We ran PET-MAD-S 1.6 (machine-learned potential) on tetragonal PbCuPF in P4/mmm and found that its single-crystal elastic constant C44 is 18.64 GPa, its Hill-averaged Poisson ratio is 0.304, its polycrystalline longitudinal sound velocity is 3.832 km/s, its vt (polycrystal) is 2.035 km/s and its Debye temperature from elastic constants is 253.2 K.
When tetragonal barium strontium ruthenium oxide (BaSrRu2O6) in P4/mmm is calculated with SevenNet-0 (machine-learned potential), the single-crystal elastic constant C44 is 61.68 GPa, the Hill-averaged Poisson ratio is 0.337, the polycrystalline longitudinal sound velocity is 5.621 km/s, the vt (polycrystal) is 2.788 km/s and the Debye temperature from elastic constants is 396.0 K.
We ran GFN1-xTB (tight binding) on tetragonal Ge9Si in I-4m2 and found that its single-crystal elastic constant C44 is 40.55 GPa.
When rhombohedral In3AlP2As2 in R3m is calculated with PET-OMAD-S (machine-learned potential), the single-crystal elastic constant C44 is 25.42 GPa, the Hill-averaged Poisson ratio is 0.297, the Vickers hardness predicted by an empirical model is 4.398 GPa, the polycrystalline longitudinal sound velocity is 4.601 km/s, the vt (polycrystal) is 2.474 km/s and the Debye temperature from elastic constants is 279.6 K.
We ran SevenNet-0 (machine-learned potential) on trigonal copper scandium gallium oxide (Cu2ScGaO4) in P-3m1 and found that its single-crystal elastic constant C44 is 15.73 GPa.
When trigonal SiNb2N3 in P-3m1 is calculated with PET-OMat-S (machine-learned potential), the single-crystal elastic constant C44 is 149.1 GPa, the Hill-averaged Poisson ratio is 0.272, the polycrystalline longitudinal sound velocity is 8.242 km/s, the vt (polycrystal) is 4.616 km/s and the Debye temperature from elastic constants is 710.4 K.
We ran LDA on rhombohedral tin silicide (Sn3Si7) in R3m and found that its single-crystal elastic constant C44 is 45.02 GPa, its Hill-averaged Poisson ratio is 0.228, its Vickers hardness predicted by an empirical model is 7.596 GPa, its polycrystalline longitudinal sound velocity is 6.013 km/s, its vt (polycrystal) is 3.570 km/s and its Debye temperature from elastic constants is 412.4 K.
We ran MACE-MPA-0 (machine-learned potential) on Li4CoZnIn2 in R3m and found that its single-crystal elastic constant C44 is 26.72 GPa.
When W in Im-3m is calculated with TPSS, the single-crystal elastic constant C44 is 160.0 GPa, the Hill-averaged Poisson ratio is 0.284, the polycrystalline longitudinal sound velocity is 5.307 km/s, the vt (polycrystal) is 2.914 km/s and the Debye temperature from elastic constants is 383.8 K. Measurements on it find a C44 of 151 GPa (bcc, single crystal, 298 K), a Poisson's ratio of 0.28 (bulk), a longitudinal speed of sound of 5.233 km/s (298 K), a transverse speed of sound of 2.89 km/s (polycrystal, 295 K) and a Debye temperature of 384 K (bcc, 0 K, from elastic constants).
When rhombohedral Fe3TeO6 in R3 is calculated with PET-OMat-S (machine-learned potential), the single-crystal elastic constant C44 is 45.04 GPa, the Hill-averaged Poisson ratio is 0.316, the polycrystalline longitudinal sound velocity is 5.800 km/s, the vt (polycrystal) is 3.007 km/s and the Debye temperature from elastic constants is 440.5 K.
When wurtzite HgTe (at the lattice parameters of CdTe) is calculated with GGA-PBEsol, the single-crystal elastic constant C44 is 11.10 GPa, the Hill-averaged Poisson ratio is 0.368, the polycrystalline longitudinal sound velocity is 2.821 km/s, the vt (polycrystal) is 1.288 km/s and the Debye temperature from elastic constants is 133.6 K. When unstrained HgTe (F-43m) is measured, the Poisson's ratio is 0.344 (isotropic average of measured elastic constants), the longitudinal speed of sound is 2.76 km/s (298 K) and the Debye temperature is 142.8 K (from elastic constants, limit T to 0 K).
When rhombohedral indium gallium aluminum sulfide (InGaAl2S6) in R3 is calculated with MACE-MPA-0 (machine-learned potential), the single-crystal elastic constant C44 is 26.30 GPa, the Hill-averaged Poisson ratio is 0.328, the polycrystalline longitudinal sound velocity is 5.894 km/s, the vt (polycrystal) is 2.983 km/s and the Debye temperature from elastic constants is 373.1 K.
When trigonal GeSi3 in P3m1 is calculated with PET-MAD-S 1.6 (machine-learned potential), the single-crystal elastic constant C44 is 44.43 GPa, the Hill-averaged Poisson ratio is 0.238, the Vickers hardness predicted by an empirical model is 8.059 GPa, the polycrystalline longitudinal sound velocity is 7.036 km/s, the vt (polycrystal) is 4.126 km/s and the Debye temperature from elastic constants is 495.4 K.
When trigonal yttrium scandium nitride (YSc2N3) in P-3m1 is calculated with PET-MAD-S 1.6+D3(BJ) (machine-learned potential), the single-crystal elastic constant C44 is 154.2 GPa, the Hill-averaged Poisson ratio is 0.169, the polycrystalline longitudinal sound velocity is 8.671 km/s, the vt (polycrystal) is 5.471 km/s and the Debye temperature from elastic constants is 778.0 K.
We ran CHGNet 0.3.0 (machine-learned potential) on hexagonal sodium arsenide (Na3As) in P6_3/mmc and found that its single-crystal elastic constant C44 is 4.34 GPa, its Hill-averaged Poisson ratio is 0.359, its polycrystalline longitudinal sound velocity is 3.292 km/s, its vt (polycrystal) is 1.544 km/s and its Debye temperature from elastic constants is 175.5 K.
We ran PET-OMAD-S (machine-learned potential) on trigonal Zn3SeTe2 in P3m1 and found that its single-crystal elastic constant C44 is 21.21 GPa, its Hill-averaged Poisson ratio is 0.299, its polycrystalline longitudinal sound velocity is 3.903 km/s, its vt (polycrystal) is 2.088 km/s and its Debye temperature from elastic constants is 234.1 K.
We ran PET-MAD-S 1.6 (machine-learned potential) on rhombohedral Al7P6As in R3m and found that its single-crystal elastic constant C44 is 40.85 GPa, its Hill-averaged Poisson ratio is 0.253, its Vickers hardness predicted by an empirical model is 6.982 GPa, its polycrystalline longitudinal sound velocity is 7.389 km/s, its vt (polycrystal) is 4.251 km/s and its Debye temperature from elastic constants is 510.7 K.
We ran r²SCAN on hexagonal strontium copper nitride (SrCuN) in P6_3/mmc and found that its single-crystal elastic constant C44 is 50.33 GPa, its Hill-averaged Poisson ratio is 0.278, its polycrystalline longitudinal sound velocity is 5.155 km/s, its vt (polycrystal) is 2.857 km/s and its Debye temperature from elastic constants is 383.5 K.
When rhombohedral Co2PtNi2 intermetallic in R3m is calculated with SevenNet-l3i5 (machine-learned potential), the single-crystal elastic constant C44 is 66.61 GPa.
When trigonal GeSi5 in P3m1 is calculated with GFN1-xTB (tight binding), the single-crystal elastic constant C44 is 39.21 GPa, the Hill-averaged Poisson ratio is 0.274, the Vickers hardness predicted by an empirical model is 6.678 GPa, the polycrystalline longitudinal sound velocity is 7.332 km/s, the vt (polycrystal) is 4.092 km/s and the Debye temperature from elastic constants is 481.7 K.
We ran LDA on rhombohedral Sb2Se3 and found that its single-crystal elastic constant C44 is 36.36 GPa and its Hill-averaged Poisson ratio is 0.241.
We ran PET-MAD-S 1.6+D3(BJ) (machine-learned potential) on hexagonal GaBNAs in P-6m2 and found that its single-crystal elastic constant C44 is 3.85 GPa and its Hill-averaged Poisson ratio is 0.269.
When L12 NbZn3 is calculated with GGA-PBE, the single-crystal elastic constant C44 is 87.39 GPa, the Hill-averaged Poisson ratio is 0.254, the polycrystalline longitudinal sound velocity is 5.234 km/s, the vt (polycrystal) is 3.006 km/s and the Debye temperature from elastic constants is 400.1 K.
When trigonal Sn2HgSeTe2 in P-3m1 is calculated with PET-OMAD-S (machine-learned potential), the single-crystal elastic constant C44 is 7.62 GPa.
When trigonal scandium lutetium oxide (ScLuO3) in P-3m1 is calculated with MACE-MPA-0 (machine-learned potential), the single-crystal elastic constant C44 is 93.36 GPa, the Hill-averaged Poisson ratio is 0.389, the polycrystalline longitudinal sound velocity is 5.345 km/s, the vt (polycrystal) is 2.280 km/s and the Debye temperature from elastic constants is 335.6 K.
When MnFeCo2Ni4 in P-4m2 is calculated with PET-OMat-S (machine-learned potential), the single-crystal elastic constant C44 is 136.8 GPa.
We ran r²SCAN on tetragonal In2PSb in P-4m2 and found that its single-crystal elastic constant C44 is 33.23 GPa, its Hill-averaged Poisson ratio is 0.286, its Vickers hardness predicted by an empirical model is 4.016 GPa, its polycrystalline longitudinal sound velocity is 4.113 km/s, its vt (polycrystal) is 2.251 km/s and its Debye temperature from elastic constants is 239.8 K.
When tetragonal lead aluminum hafnium oxide (PbAl2HfO6) in P4/mmm is calculated with MACE-MPA-0+D3(BJ) (machine-learned potential), the single-crystal elastic constant C44 is 122.9 GPa, the Hill-averaged Poisson ratio is 0.243, the polycrystalline longitudinal sound velocity is 6.131 km/s, the vt (polycrystal) is 3.574 km/s and the Debye temperature from elastic constants is 542.5 K.
When rhombohedral Hf3Si3N8 in R-3m is calculated with MACE-MPA-0 (machine-learned potential), the single-crystal elastic constant C44 is 127.4 GPa, the Hill-averaged Poisson ratio is 0.265, the polycrystalline longitudinal sound velocity is 7.417 km/s, the vt (polycrystal) is 4.193 km/s and the Debye temperature from elastic constants is 625.2 K.
When Ta in Im-3m is calculated with AM05, the single-crystal elastic constant C44 is 77.25 GPa, the Hill-averaged Poisson ratio is 0.350, the polycrystalline longitudinal sound velocity is 4.238 km/s, the vt (polycrystal) is 2.038 km/s and the Debye temperature from elastic constants is 262.2 K. In experiments on it, the C44 is 82.6 GPa (single crystal), the Poisson's ratio is 0.35 (body-centered cubic), the longitudinal speed of sound is 4159 m/s (293 K), the transverse speed of sound is 2.07 km/s (ultrasonic) and the Debye temperature is 230 K (bcc, calorimetric).
We ran GGA-PBE on Au and found that its single-crystal elastic constant C44 is 28.26 GPa, its Hill-averaged Poisson ratio is 0.432, its polycrystalline longitudinal sound velocity is 3.030 km/s, its vt (polycrystal) is 1.045 km/s and its Debye temperature from elastic constants is 134.5 K. Experiment gives it a C44 of 42 GPa (fcc, 298 K), a Poisson's ratio of 0.42, a longitudinal speed of sound of 3240 m/s (293 K, hard-drawn), a transverse speed of sound of 1.2 km/s (approximate) and a Debye temperature of 165 K (low-temperature value).
We ran GGA-PBE on cubic Ti in Fm-3m and found that its single-crystal elastic constant C44 is 58.42 GPa, its Hill-averaged Poisson ratio is 0.342, its polycrystalline longitudinal sound velocity is 5.863 km/s, its vt (polycrystal) is 2.871 km/s and its Debye temperature from elastic constants is 371.0 K. Experiment gives Ti (P63/mmc) a Poisson's ratio of 0.34 (>99% pure), a longitudinal speed of sound of 6.07 km/s (polycrystal, 295 K), a transverse speed of sound of 3.12 km/s (at room temperature) and a Debye temperature of 420 K (compiled low-temperature limit).